DFT results

Calculations on zinc-blende gallium arsenide (+4.5% shear strain between [110] and [001]) with PBE+D3 (remark: without LO-TO splitting) yield a highest optical phonon frequency at Γ of 268 cm⁻¹. Experimentally, unstrained GaAs (F-43m) has a highest zone-centre phonon of 268.2 cm⁻¹ (far-infrared ellipsometry). With PBE, we obtain for Ag3Cu3GaSb (R3m) a unit cell dimension a of 4.467 angstrom, a unit-cell edge length c of 23.30 angstrom, a density ρ of 8.735 g/cm^3 and a ⟨d_NN⟩ of 2.639 angstrom. With HSE06, we obtain for HgZn2Sn3P6 (P-4m2) (+3% biaxial strain in the (001) plane) a calculated smallest valence-to-conduction band gap at the same k-point of 0.575 eV. With PBE, we obtain for Sc2CO (P3m1) (on the lattice of Ga2CO) a frequency of the lowest Γ-point optical mode (negative values denote imaginary frequencies) of 138.0 cm⁻¹. With PBE, we obtain for Sn2PbSi (Pmm2) (+1.5% biaxial strain in the (001) plane) an E(ε) − E(0) of 2.690 meV/atom and an average of the two in-plane principal stresses (tension taken as positive) of 0.832 GPa. With r2SCAN, we obtain for SnGe10Si (Pm) (+0.75% shear strain between [001] and [010]) a ⟨d_NN⟩ of 2.449 angstrom, a shortest center-to-vertex distance in the Sn coordination polyhedron of 2.565 angstrom and a longest Sn bond length in the first coordination shell of 2.618 angstrom. Calculations on PdNi7Si8 (Pm) (+1% biaxial strain in the (010) plane, other dimensions held) with PBE yield a ⟨d_NN⟩ of 2.318 angstrom, a shortest center-to-vertex distance in the Si coordination polyhedron of 2.268 angstrom and a longest Si bond length in the first coordination shell of 2.809 angstrom. With HSE06@PBE, we obtain for an atomically thin sheet of GeBiSbSe4 an EA of 4.62 eV. With PBEsol, we obtain for Hf5NbC2N4 (P-3m1) a mean density of states in a window of roughly ±0.4 eV centred on E_F of 0.289 states/eV per atom. Calculations on FeSi (F-43m) with r2SCAN (remark: doubtful) yield a V/N of 18.9 Å³ per atom. With PET-OMAD-S (machine-learned potential), we obtain for Na2MgGeO4 (C2/m) (+1.5% biaxial strain in the (001) plane) an E(ε) − E(0) of 3.432 meV/atom and an average of the two in-plane principal stresses (tension taken as positive) of 3.435 GPa. With MACE-MPA-0 (machine-learned potential), we obtain for an atomically thin sheet of BiSb3Te6 a formation energy per atom of -0.18 eV per atom. With LDA, we obtain for ilmenite TiFeO3 a net spin moment of 0.80 Bohr magnetons per atom. With PET-OMAD-S (machine-learned potential), we obtain for In5AlP6 (P-4m2) a single-crystal elastic constant C44 of 43.00 GPa, a ν_H of 0.293, a calculated Vickers hardness (empirical relation) of 4.867 GPa, a longitudinal sound speed in the polycrystalline material of 4.978 km/s, an isotropic aggregate V_S of 2.692 km/s and a Debye temperature (elastic) of 308.1 K. Calculations on NaLaZr2O6 (Cmmm) with MACE-MPA-0 (machine-learned potential) yield a V/N of 13.9 Å³ per atom. Calculations on ordered Hg0.25Zn0.75Se (Cm) with MACE-MPA-0 (machine-learned potential) yield a frequency of the lowest Γ-point optical mode (negative values denote imaginary frequencies) of 27.04 cm⁻¹. Calculations on orthorhombic MnCoSi (Pnma) with PBE yield a formation energy per atom of -0.44 eV per atom. Calculations on niobium pentoxide (Pbam) with PBEsol yield a shear modulus (VRH average) of 19.50 GPa, a Young's modulus (Voigt–Reuss–Hill average) of 44.67 GPa, a ν_H of 0.145, a longitudinal sound speed in the polycrystalline material of 3.594 km/s and an isotropic aggregate V_S of 2.315 km/s. Experimentally, Nb2O5 (P2/m) has a shear modulus of 58.5 GPa (polycrystal, 295 K, sonic resonance) and a Poisson's ratio of 0.32 (polycrystal, 295 K, sonic resonance). Experimentally, Nb2O5 (phase not stated) has a Young's modulus of 150 GPa (ceramic, 293 K, hot pressed, approximate). Calculations on copper(II) selenide (P4/nmm) with r2SCAN (remark: doubtful: it includes the strain energy of another functional's geometry) yield a relative total energy (Cmcm phase taken as zero) of 76.82 meV/atom. With GFN1-xTB (tight binding), we obtain for HfSi5N8 (Pm) a calculated smallest valence-to-conduction band gap at the same k-point of 1.831 eV. With r²SCAN+rVV10, we obtain for an atomically thin sheet of zirconium disulfide (+4% uniaxial strain along a shortest lattice vector, other dimensions held) an IP of 6.82 eV. Calculations on Hf2Ti3SiCN3 (Imm2) with PET-OMAD-S (machine-learned potential) yield a V/N of 12.7 Å³ per atom. With HSE06, we obtain for GaBAs2 (P-4m2) a calculated band gap E_g of 1.18 eV. With PBEsol, we obtain for an atomically thin sheet of Sn2SO (+1% biaxial strain in its plane) (remark: doubtful) an IP of 5.18 eV. Calculations on CSi3 (P-4m2) with GFN1-xTB (tight binding) (remark: without LO-TO splitting) yield a highest optical phonon frequency at Γ of 526 cm⁻¹. Calculations on α-GeSe (Pnma) with LDA yield a bulk modulus of 39 GPa. As measured, it has a bulk modulus of 37.9 GPa. With PBE+D3(BJ), we obtain for α-tin monoxide (P4/nmm) (remark: without LO-TO splitting) a highest optical phonon frequency at Γ of 454 cm⁻¹. Calculations on β-silicon nitride (+3% uniaxial strain along [11-20], other dimensions held) with PBE0@PBE yield a calculated smallest valence-to-conduction band gap at the same k-point of 6.610 eV. Measurements on unstrained Si3N4 (c (cubic), Fd-3m) find a band gap of 4.8 eV. Calculations on delta′-Ti2N (I41/amd) (+0.75% biaxial strain in the (001) plane) with PBE yield a V/N of 12.9 Å³ per atom. In experiments on unstrained Ti2N (I41/amd), the volume is 12.58 Å³/atom (diffraction). With PBE, we obtain for Ti2NbW3Al10 (P4mm) a mean density of states in a window of roughly ±0.4 eV centred on E_F of 0.495 states/eV per atom. Calculations on a sheet of ZrPtSe4 with PBE+SOC yield an IP of 4.89 eV. With PBEsol, we obtain for triiron boride (Cmcm) a net spin moment of 1.34 Bohr magnetons per atom.